First-principles data

Al2S2Se (space group Imm2); rSCAN; hole mass (harmonic mean over directions): 0.816 m_e
α-HgS, -0.8% isotropic strain within the (11-20) plane; r²SCAN+D3(BJ) (remark: without LO-TO splitting); top optical phonon: 342 cm⁻¹ [expt.: unstrained HgS (P3121): highest zone-centre phonon = 342 cm⁻¹ (Raman and infrared spectroscopy)]
ordered Ge0.125Si0.875 (space group Cm); evGW0@r²SCAN; computed band gap: 1.16 eV
NbPdAl (space group I4mm); PBEsol; elastic constant C13: 141.7 GPa; elastic constant C33: 260.8 GPa; elastic constant C44: 120.0 GPa; Drude plasma energy (mean over directions): 4.166 eV; Drude plasma energy (in the basal plane): 4.422 eV; Drude plasma energy (along c): 3.600 eV
Os2Se5 (space group C2/m); PBEsol; energy of formation: 0.17 eV per atom
BaLi2Se2 (space group I4/mmm); PBEsol; hole mass (harmonic mean over directions): 0.546 m_e; shear modulus (Hill average): 24.85 GPa; Young's modulus (Hill average): 62.05 GPa; elastic constant C11: 89.40 GPa; elastic constant C12: 11.03 GPa
TiRh2 (space group Cmmm), +0.5% isotropic strain within the (001) plane; r²SCAN+SOC; density of states within about 0.2 eV of the Fermi level: 0.658 states/eV per atom; energy relative to the unstrained cell: 0.763 meV/atom; mean in-plane stress, positive in tension: 1.639 GPa
SrAuGe3 (space group I4mm); SOGGA; volume: 20.9 Å³ per atom
ZrPt2Ni (space group P4/mmm); SevenNet-l3i5 (machine-learned potential); volume: 15.6 Å³ per atom
In2Te (space group Cmcm), +1% biaxial strain in the (100) plane; HSE06; density of states within about 0.2 eV of the Fermi level: 0.287 states/eV per atom; energy relative to the unstrained cell: 0.838 meV/atom; mean in-plane stress, positive in tension: 0.456 GPa
BeMg4SSe4 (space group R3m); r2SCAN; volume: 23.7 Å³ per atom
ordered MgSe0.125S0.125Te0.75 (space group Pm), ε_[010] = +1%, uniaxial; HSE06; volume: 31.3 Å³ per atom
Cs2PdO2 (space group Cmc21); r²SCAN+D3(BJ)-ATM; computed smallest direct gap: 1.086 eV
ordered GaP0.4As0.6 (space group R3m), using the In5P2As3 cell parameters; PBE0+SOC; computed band gap: 0.31 eV [expt.: unstrained GaP0.4As0.6 (alloy, F-43m): band gap = 1.91 eV (300 K)]
MnGaO3 (space group P63/mmc); CHGNet 0.3.0 (machine-learned potential); volume: 10.9 Å³ per atom
PtCoO2 delafossite, -1.2% isotropic strain within the (0001) plane; HSE06; lowest optical phonon at the zone centre (negative if imaginary): 171.1 cm⁻¹